crystal & space group & system & lab value & functional & remark & result \\
\hline
Li$_{14}$P$_2$N$_6$O$_3$ & P$\bar{3}$ & (0001) plane strained biaxially by +2.4% & - & DFT-PBEsol & doubtful & hole mass (harmonic mean over directions) 2.599 m_e \\
Ta$_4$TiVFe$_2$ & P4/mmm & - & - & DFT-HSE06 & doubtful: it includes the strain energy of another functional's geometry & energy of formation 0.15 eV per atom \\
CoNi$_4$Al$_5$ & P3m1 & external pressure of 4 GPa & - & DFT-PBEsol & - & change in volume -2.635 % \\
Mn2CoPd9 & P4/mmm & - & - & SevenNet-0 (machine-learned potential) & - & volume 15.0 Å³ per atom \\
RuNiF$_6$ & R$\bar{3}$ & using the FeNiF$_6$ cell parameters & - & AM05 & - & density of states within about 0.2 eV of the Fermi level 0.525 states/eV per atom; spin polarisation near the Fermi level -98.34 %; largest spin moment on one atom 1.639 μB \\
Cu3IrCd8 & Pm-3m & - & - & PET-OMat-S (machine-learned potential) & - & volume 21.3 Å³ per atom \\
Ga2Al4AsSb5 & Pmm2 & - & - & DFT-PBEsol & - & energy of formation -0.14 eV per atom \\
InGaP$_2$ & P3m1 & - & - & DFT-PBEsol & - & volume 22.7 Å³ per atom \\
Co$_2$In$_3$ & P$\bar{3}$m1 & - & - & PET-OMat-S (machine-learned potential) & - & volume 17.9 Å³ per atom \\
WO$_3$ & P4/nmm & - & volume = 13.83 Å³/atom (diffraction) & TPSS & - & volume 14.2 Å³ per atom \\
ScSb & P6$_3$/mmc & wurtzite-type initial configuration & - & SevenNet-0 (machine-learned potential) & - & shear modulus (Hill average) 8.82 GPa; Young's modulus (Hill average) 25.08 GPa; energy relative to the rocksalt structure 188.0 meV/atom; Poisson's ratio (Hill average) 0.421 \\
Y$_2$Ta$_2$Rh$_3$ & R$\bar{3}$m & - & - & DFT-PBEsol & - & volume 20.2 Å³ per atom \\
Kr & Fm$\bar{3}$m & (111) plane strained biaxially by +3%, remaining dimensions unchanged & unstrained Kr (solid, Fm-3m): electron mass = 0.5 m_e (from Wannier series of methyl iodide impurity, impurity absorption spectra) & rVV10 & - & mean electron mass 0.44 electron masses \\
Mg$_2$Y$_3$Sn & P$\bar{3}$m1 & - & - & vdW-DF-cx & - & volume 26.1 Å³ per atom \\
CoWF6 & R-3 & - & - & DFT-r2SCAN & - & density 5.590 g/cm³; mean distance to the nearest neighbour 1.969 Å; lattice constant a 5.085 Å; lattice constant c 14.20 Å; mean distance from the W site to its 6 nearest neighbours 1.960 Å \\
C$_{26}$H$_{26}$Br$_2$N$_2$O$_3$ & P$\bar{1}$ & - & - & PBEsol+D3(BJ) & doubtful & mean electron mass 6.33 electron masses \\
In$_4$TeS$_3$ & P2$_1$ & - & - & PBEsol+D3(BJ) & doubtful: it includes the strain energy of another functional's geometry & energy of formation -0.45 eV per atom \\
B$_7$NP$_6$ & I$\bar{4}$m2 & - & - & DFT-PBEsol & - & hole mass (harmonic mean over directions) 0.314 m_e \\
AuFeFBr3 & P1 & - & - & HSE06+D3 & - & largest spin moment on one atom 4.013 μB \\
Hf4CN3 & C2/c & - & - & PET-OMAD-S (machine-learned potential) & - & volume 11.6 Å³ per atom \\
Ag3PO4 & P-43n & +0.75% biaxial strain in the (001) plane & - & PBE0 & - & computed band gap 2.50 eV \\
C$_{30}$H$_{36}$Br$_2$N$_2$O$_4$ & P$\bar{1}$ & - & - & LAK & doubtful & mean electron mass 3.94 electron masses \\
RuTiTaO$_6$ & P4$_2$nm & (001) plane strained biaxially by -1.5% & - & DFT-HSE06 & - & net moment 0.11 μB per atom \\
FeRh$_3$Al$_2$ & P4/mmm & - & - & DFT-PBEsol & - & energy of formation -0.73 eV per atom \\
Pd$_2$AgS$_4$ & P2/m & - & - & DFT-r2SCAN & - & volume 19.3 Å³ per atom \\
GaAl$_4$N$_2$As$_3$ & I$\bar{4}$m2 & - & - & DFT-HSE06 & - & energy of formation -0.52 eV per atom \\
SrTiPb$_2$O$_6$ & P4mm & - & - & DFT-r2SCAN & - & volume 14.2 Å³ per atom \\
ZrTiVTe$_6$ & Cm & - & - & r2SCAN+D3(BJ) & not the ground state & density 6.144 g/cm³; mean distance to the nearest neighbour 2.773 Å; lattice constant a 17.56 Å; lattice constant b 3.795 Å; lattice constant c 8.210 Å; β of the conventional cell 109.3 ° \\
YScCTe & P6$_3$mc & - & - & r2SCAN+rVV10+SOC & - & computed band gap 0.00 eV \\
SrLaCu2In12 & I4/mmm & - & - & PET-OMAD-S (machine-learned potential) & without LO-TO splitting & top optical phonon 189 cm⁻¹ \\
ZrSe$_3$ & Cmcm & external pressure of 4 GPa & ZrSe3 (P21/m) at ambient pressure: volume = 23.74 Å³/atom (diffraction) & rev-vdW-DF2 & - & volume 21.6 Å³ per atom \\
Sn$_2$BiSbTe$_5$ & P1 & - & - & DFT-r2SCAN & - & lattice constant a 6.296 Å; lattice constant b 7.702 Å; lattice constant c 7.707 Å; density 6.367 g/cm³; mean distance to the nearest neighbour 2.983 Å \\